Computed values

At the r²SCAN+rVV10 level, La<sub>2</sub>BNI<sub>2</sub> (Cm, No. 8) shows an E<sub>f</sub> of -1.4 eV atom⁻¹. At the r2SCAN level, TiGe2O6 (P42/mnm) shows a volume of 10 Å³/atom. At the r2SCAN level, Sr<sub>3</sub>MnRuO<sub>7</sub> (I4mm, No. 107) shows a volume of 13 Å³/atom. At the DD-RSH-CAM with spin-orbit coupling level, SrPbBr<sub>4</sub> (P-1, No. 2) shows a calculated E<sub>g</sub>^dir − E<sub>g</sub> (DD-RSH-CAM) of 0.08 eV. According to r²SCAN+U, RbVF<sub>3</sub> (P6<sub>3</sub>/mmc, No. 194) has a mass density of 3.89 g/cc and an E<sub>hull</sub> (compound itself excluded from the hull) of 89 meV per atom. According to r2SCAN, MnO<sub>2</sub> (P2<sub>1</sub>/c, No. 14) has a volume of 9 Å³/atom. Experimentally, MnO2 (P42/mnm) has a volume of 9.25 Å³/atom (diffraction). At the HSE06 level, NaSrBi (P-62m, No. 189) shows a calculated smallest direct band-gap energy E<sub>g</sub>,dir of 0.79 eV. According to r2SCAN, ThRhSb (F-43m) has a volume of 25 Å³/atom. At the r2SCAN level, CdCrO<sub>3</sub>(SO<sub>4</sub>) (P-1, No. 2) shows a mass density of 2.92 g/cc and a cohesive energy of the solid of 4.30 eV atom⁻¹. According to HSE06, RbB<sub>2</sub>F<sub>7</sub> (C2, No. 5) has a calculated E<sub>gap</sub> of 10.2 eV. At the r²SCAN+rVV10 level, Mg(BF<sub>4</sub>)<sub>2</sub> (P-3m1, No. 164) shows an E<sub>f</sub> of -3.3 eV atom⁻¹. According to r²SCAN+U, LiNiSbO4 (Imma) has a total magnetic moment per atom of 0.0 μB per atom.